Simulation summary

When rocksalt magnesium selenide [Fm$\bar{3}$m] is calculated with PBEsol, the theoretical electronic band gap is 1.78 eV. Experimentally, MgSe (zincblende, F-43m) has a band gap of 4.0 eV.

When trigonal HfZr$_{2}$Se$_{6}$ [P$\bar{3}$m1] is calculated with PBE, the theoretical density is 6.476 g/cm3, the average nearest-neighbor distance is 2.840 Å, the a-axis lattice constant is 4.654 Å, the lattice parameter c is 11.41 Å and the average distance from the Se site to its 4 nearest neighbors is 2.851 Å.

When rocksalt tin monoselenide [Fm$\bar{3}$m] is calculated with PBEsol, the volume per atom is 26.4 A^3/atom. Experimentally, it has a volume of 27.27 Å³/atom (diffraction).

We ran MACE-MPA-0 (machine-learned potential) on tetragonal LuNi$_{4}$P$_{2}$ [P4$_{2}$/mnm] ((100) biaxial strain, ε = +1.5%) and found that its volume per atom is 12.9 A^3/atom.

We ran PET-OMat-S (machine-learned potential) on rhombohedral RuNiSi$_{4}$ [R$\bar{3}$m] (under 3 GPa pressure) and found that its volume per atom is 14.1 A^3/atom.

When trigonal Mg$_{3}$SbBi [P3m1] ((0001) biaxial strain, ε$_{∥}$ = +1.6%, ε$_{⊥}$ = 0) is calculated with r2SCAN, the softest optical mode frequency at q = 0 (negative if unstable) is 63.84 cm⁻¹.

We ran PBEsol on CuNi3 [Pm-3m] (at 6 GPa) and found that its volume per atom is 10.3 A^3/atom.

We ran PET-OMAD-S (machine-learned potential) on InGaAsBi [Pmm2] (remark: without LO-TO splitting) and found that its highest phonon wavenumber at q = 0 (without LO–TO splitting) is 209 cm⁻¹.

When monoclinic Hf$_{2}$ZrTiS$_{8}$ [P2/m] is calculated with PBE, the theoretical minimum direct band gap is 0.488 eV.

We ran rev-vdW-DF2 on hexagonal B$_{2}$NAs [P$\bar{6}$m2] (using the B$_{2}$NP cell parameters) and found that its softest optical mode frequency at q = 0 (negative if unstable) is -414.4 cm⁻¹.

We ran PET-MAD-S 1.6 (machine-learned potential) on rhombohedral Pb$_{3}$ZnSe$_{4}$ [R$\bar{3}$m] and found that its single-crystal elastic constant C11 is 55.80 GPa, its single-crystal elastic constant C12 is 61.42 GPa, its single-crystal elastic constant C13 is 42.97 GPa, its single-crystal elastic constant C33 is 86.17 GPa and its single-crystal elastic constant C44 is 24.25 GPa.

We ran PBE on rhombohedral MgZn$_{3}$SnO$_{6}$ [R3m] (uniaxial ε_[1$\bar{1}$00] = +1%, ε$_{⊥}$ = 0) (remark: doubtful: the gap is so narrow that the bands may be inverted) and found that its direction-averaged hole mass m$_{h}$ (harmonic mean) is 0.465 m_e.

When trigonal Ga$_{3}$SbBi$_{2}$ [P3m1] is calculated with PBEsol, the volume per atom is 30.6 A^3/atom.

We ran PBE on orthorhombic ScPb$_{2}$NbO$_{6}$ [Pmm2] ((010) biaxial strain, ε = -4.5%) (remark: doubtful) and found that its m$_{e}$* is 0.93 m_e.

We ran PBEsol on CaZn2P2 [P-3m1] (+0.75% biaxial strain in the (11-20) plane) (remark: doubtful) and found that its orientationally averaged electronic relative permittivity ε$_{r}$,∞ is 11.38 and its long-wavelength refractive index n$_{∞}$ averaged over polarisation directions is 3.374.

We ran PBE on tetragonal TiCo$_{2}$Al [P4/mmm] and found that its a-axis lattice constant is 4.112 Å, its lattice parameter c is 2.930 Å, its theoretical density is 6.459 g/cm3, its average nearest-neighbor distance is 2.525 Å, its shortest Co nearest-neighbour distance is 2.525 Å and its longest Co–X distance (X = first-shell neighbor) is 2.525 Å.